Computed values

Compound	Symmetry	System	Functional	Result	measured
Li₆SrBi₂Te	#160	temperature: 600, bands: hse06, carriers: electrons, doping: 19	phonons at Γ and the response to a field (r²SCAN+rVV10)	static permittivity entered in the AMSET transport calculation 17.9; effective polar phonon energy 25 meV	-
Sr₂Mg(BO₃)₂	#166	-	r²SCAN+rVV10	volume 11 Å³/atom	Sr2Mg(BO3)2 (C2/m): volume = 11.35 Å³/atom (113 K, diffraction)
MgAl₂O₄ spinel	-	-	r²SCAN	lattice thermal conductivity along the a axis at room temperature from the Boltzmann transport equation with r2SCAN 35.76 W/m-K; b-axis lattice thermal conductivity at room temperature from the Boltzmann transport equation with r2SCAN 35.76 W/m-K; c-axis lattice thermal conductivity at room temperature from the Boltzmann transport equation with r2SCAN 35.76 W/m-K; thermal-conductivity-weighted median phonon mean free path at room temperature from r2SCAN BTE calculations 87.1 nm; direction-averaged phonon thermal conductivity of the isotopically pure crystal at room temperature from the Boltzmann transport equation with r2SCAN 36.21 W/m-K; four-phonon contribution to the total scattering rate of heat-carrying phonons at room temperature (BTE, r2SCAN) 2.7 %	thermal conductivity = 14.6 W/(m K) (spinel, 300 K), thermal conductivity = 15.1 W/(m K) (spinel, ceramic)
Ta₅S₈	#194	-	r²SCAN	maximum local moment m_max 0.69 Bohr magnetons; magnetization 0.06 T; magnitude of the spin polarisation of the Fermi-level density of states 74 %; energy by which FM order is favored over the best competing order 14 meV per magnetic atom	-
Zr₂Nb₂In	#129	-	isotropic Eliashberg theory in r²SCAN	isotropic Eliashberg T_c 10.0 K	-
CdAs₂Cl₂	#166	-	r²SCAN+D4	modulus of rigidity 13 GPa; elastic modulus 33 GPa	-
SiO₂	#122	-	r²SCAN	modulus of rigidity 80 GPa; elastic modulus 213 GPa	SiO2 (amorphous): shear modulus = 31.4 GPa (296 K), Young's modulus = 70 GPa (293 K)
Co₂Al₄O₉	#12	-	r²SCAN	volume 9 Å³/atom	-
BeCoAlO₄	#91	-	r²SCAN+U	compression modulus 236 GPa	-
LiNbO3-type ZnSnO3	R3c	-	HSE06	magnetization M 0.0 Bohr magnetons per atom	-
Bi₂Ge₃Se₆	#4	-	r²SCAN+D4	formation enthalpy -0.3 eV per atom	-
AgAlGeO₄	#82	-	r²SCAN+rVV10	volume 14 Å³/atom	-
Nb₅Sn₂Te₂	#12	-	r²SCAN+rVV10	volume 21 Å³/atom	-
orthorhombic ZnGeN2	Pna21	-	HSE06	theoretical E_g (direct) 3.28 eV; theoretical density 6.06 g/cm³; ΔE vs. competing phases -201 meV atom⁻¹	band gap = 3.2 eV
CoMnIn2O6	R3	-	r²SCAN+U	theoretical density 6.59 g/cm³	-
BaCu2S4	P42/mnm	-	r²SCAN	formation enthalpy -0.7 eV per atom	-